Simulation summary

With r2SCAN+U, we obtain for AgMnF₆ [P-1] a volume per atom of 12.7 A^3/atom.

Calculations on Sr₂Br₃F₁₃ [P-1] with PBE0 yield a volume per atom of 20.4 A^3/atom.

With r2SCAN+rVV10, we obtain for PbSiF₆ [R-3m] a volume per atom of 11.8 A^3/atom.

Calculations on NaSr₃Bi₃WO₁₂ [P1] with r²SCAN yield a volume per atom of 15.1 A^3/atom.

With r2SCAN+rVV10, we obtain for Zn₃Ru₈Te₁₉ [Cmc2₁] a volume per atom of 22.9 A^3/atom.

Calculations on In₇GeO₁₂ [R-3] with r²SCAN yield a volume per atom of 12.8 A^3/atom.

Calculations on PbSn₃Te₄ [Pm-3m] with r2SCAN+rVV10 yield a volume per atom of 32.4 A^3/atom.

With r²SCAN, we obtain for Tl₂Ta₂Si₃O₁₂ [P2₁3] a volume per atom of 13.9 A^3/atom.

Calculations on AcAs [Fm-3m] with r2SCAN+rVV10 yield a volume per atom of 33.0 A^3/atom.

With rev-vdW-DF2, we obtain for Rb₂PdGe₂S₆ [Immm] a volume per atom of 28.6 A^3/atom.

Calculations on K2NiO3 [Cmcm] with r2SCAN+U yield a volume per atom of 14.7 A^3/atom.

Calculations on CaTh2Ni2 [P-6m2] with r²SCAN yield a volume per atom of 28.5 A^3/atom.

Calculations on NaIn₄ [I4/mmm] with r²SCAN yield a volume per atom of 28.5 A^3/atom.

In the lab, Li4MoO5 (P-1) shows a volume of 8.91 Å³/atom (diffraction). Calculations on Li4MoO5 [Cc] with r2SCAN+U yield a volume per atom of 8.8 A^3/atom.

Calculations on LiLuTiO₄ [Pnma] with r²SCAN yield a volume per atom of 10.7 A^3/atom.

Calculations on Ir₃Sn₂Ge [P-62m] with r²SCAN yield a volume per atom of 19.0 A^3/atom.

With r2SCAN+rVV10, we obtain for Ag₂SiTe₂Se [Cmc2₁] a volume per atom of 27.9 A^3/atom.

Calculations on TiV₂Cl₆ [P-31m] with r2SCAN+U+rVV10 yield a volume per atom of 22.1 A^3/atom.

With r2SCAN+rVV10, we obtain for In3O4 [R-3m] a volume per atom of 14.0 A^3/atom.

With r²SCAN, we obtain for Na₆ZnO₄ [P6₃mc] a volume per atom of 12.9 A^3/atom.

With r2SCAN+rVV10, we obtain for CsTmCoS₃ [Cmcm] a volume per atom of 25.7 A^3/atom.

With r²SCAN, we obtain for Be₈BAsSe₂S₆ [P3m1] a volume per atom of 15.0 A^3/atom.

Calculations on ZrNb₉ [P4/m] with r²SCAN yield a volume per atom of 18.5 A^3/atom.

Calculations on Al₄GeSiAs₄ [R3m] with HSE yield a volume per atom of 22.7 A^3/atom.

Calculations on Y₂Hg₉Ge₄F₂₄ [P-1] with r2SCAN+D4 yield a volume per atom of 16.1 A^3/atom.

Calculations on La₄Al₃ [P6/mmm] with r²SCAN yield a volume per atom of 27.8 A^3/atom.

With r2SCAN+rVV10, we obtain for SnGeTeS [R3m] a volume per atom of 26.3 A^3/atom.

Calculations on CsK₈Br [P4/nmm] with optB86b-vdW yield a volume per atom of 65.9 A^3/atom.

With r²SCAN, we obtain for Ti₄B₂S₃ [P-6m2] a volume per atom of 12.6 A^3/atom.

Experimentally, Y2WO6 (P212121) has a volume of 12.98 Å³/atom (diffraction). With r2SCANh, we obtain for monoclinic Y₂WO₆ a volume per atom of 12.4 A^3/atom.

With r²SCAN, we obtain for K₂₀NaGe₅O₄ [F-43m] a volume per atom of 41.1 A^3/atom.

Calculations on MnAl₂GeO₆ [R3] with r2SCAN+U yield a volume per atom of 9.4 A^3/atom.